Computed values

* Ba2LaTaO6 (space group No. 12), ε_biax = -1% in the (001) plane: r²SCAN+D3(BJ) (remark: without LO-TO splitting) highest optical phonon frequency at Γ 797 1/cm
* CdZn2S2Se (space group No. 36): DFT-r2SCAN (remark: without LO-TO splitting) highest optical phonon frequency at Γ 323 1/cm
* HfCuSn (space group No. 186), +2% [1-100] uniaxial strain: DFT-r2SCAN (remark: without LO-TO splitting) highest optical phonon frequency at Γ 206 1/cm
* ReNi5 (space group No. 189): PET-OMat-S (machine-learned potential) (remark: without LO-TO splitting) highest optical phonon frequency at Γ 287 1/cm
* Sc3Al2GaN6 (space group No. 156): PET-MAD-S 1.6 (machine-learned potential) (remark: without LO-TO splitting) highest optical phonon frequency at Γ 799 1/cm
* V2AlC (space group No. 160): PET-OMAD-S (machine-learned potential) (remark: without LO-TO splitting) highest optical phonon frequency at Γ 724 1/cm
* anticotunnite Li2O: DFT-PBEsol (remark: without LO-TO splitting) highest optical phonon frequency at Γ 670 1/cm [measured: Li2O (antifluorite, Fm-3m): highest zone-centre phonon 520 cm⁻¹ (powder, Raman spectroscopy)]
* TiTaW2 (space group No. 216): EAM (force field) (remark: without LO-TO splitting) highest optical phonon frequency at Γ 266 1/cm
* NbMoN (space group No. 157): MACE-MPA-0 (machine-learned potential) (remark: without LO-TO splitting) highest optical phonon frequency at Γ 484 1/cm
* Ca4Sc6O13 (space group I-43m): DFT-PBEsol (remark: without LO-TO splitting) highest optical phonon frequency at Γ 683 1/cm
* P2S3 (space group No. 14): rVV10 (remark: without LO-TO splitting) highest optical phonon frequency at Γ 480 1/cm
* In4PNSb2 (space group No. 38): DFT-HSE06 (remark: without LO-TO splitting) highest optical phonon frequency at Γ 427 1/cm
* CuGaSiO4 (space group No. 74): MACE-MPA-0 (machine-learned potential) (remark: without LO-TO splitting) highest optical phonon frequency at Γ 831 1/cm
* HfVAl2 (space group P4/mmm): DFT-PBEsol (remark: without LO-TO splitting) highest optical phonon frequency at Γ 326 1/cm
* BaTiTa2O8 (space group No. 164): DFT-HSE06 (remark: without LO-TO splitting) highest optical phonon frequency at Γ 1000 1/cm
* As2Sb2SeSTe4 (space group No. 10): r²SCAN+D3(BJ) (remark: without LO-TO splitting) highest optical phonon frequency at Γ 216 1/cm
* CaScAu2Ga2 (space group No. 164), 2 GPa: DFT-HSE06 (remark: without LO-TO splitting) highest optical phonon frequency at Γ 232 1/cm
* MgGaNO (space group No. 29): DFT-r2SCAN (remark: without LO-TO splitting) highest optical phonon frequency at Γ 708 1/cm
* In4BSb5 (space group No. 44), ε_biax = +0.5% in the (001) plane: PET-OMAD-S (machine-learned potential) (remark: without LO-TO splitting) highest optical phonon frequency at Γ 517 1/cm
* Al2AsSb (space group No. 31), 3 GPa: DFT-r2SCAN (remark: without LO-TO splitting) highest optical phonon frequency at Γ 377 1/cm
* Ca3MgO (space group No. 221): AM05 (remark: without LO-TO splitting) highest optical phonon frequency at Γ 258 1/cm
* TaNbFe (space group No. 74): HISS (remark: without LO-TO splitting) highest optical phonon frequency at Γ 366 1/cm
* Cd2Cu4S3Se3 (space group P3m1): DFT-r2SCAN (remark: without LO-TO splitting) highest optical phonon frequency at Γ 298 1/cm
* rock-salt TiC (space group No. 225): DFT-r2SCAN (remark: without LO-TO splitting) highest optical phonon frequency at Γ 513 1/cm
* PdSeO3 (space group No. 11), ε_biax = -0.8% in the (001) plane: rVV10 (remark: without LO-TO splitting) highest optical phonon frequency at Γ 704 1/cm
* InAl4BAs6 (space group No. 156): DFT-PBEsol (remark: without LO-TO splitting) highest optical phonon frequency at Γ 620 1/cm
* 4H-Ge, -1.6% [11-20] uniaxial strain: DFT (LDA) (remark: without LO-TO splitting) highest optical phonon frequency at Γ 293 1/cm [measured: unstrained Ge (diamond, Fd-3m): highest zone-centre phonon 300.7 cm⁻¹ (single crystal, 298 K, Raman scattering)]
* Ga4SnSb2Se (space group No. 121): DFT-PBEsol (remark: without LO-TO splitting) highest optical phonon frequency at Γ 228 1/cm
* 1T-PtS2, under +2.25% shear between [1-100] and [0001]: rev-vdW-DF2 (remark: without LO-TO splitting) highest optical phonon frequency at Γ 334 1/cm [measured: PtS2 (P-3m1): highest zone-centre phonon 343 cm⁻¹ (film, Raman)]
* SnGe2Si5 (space group No. 25): DFT (LDA) (remark: without LO-TO splitting) highest optical phonon frequency at Γ 466 1/cm
* InAl5P3Sb3 (space group No. 156): DFT-HSE06 (remark: without LO-TO splitting) highest optical phonon frequency at Γ 445 1/cm
* TiGaB (space group No. 187), +1% biaxial strain in (0001), no Poisson relaxation: DFT-PBEsol (remark: without LO-TO splitting) highest optical phonon frequency at Γ 613 1/cm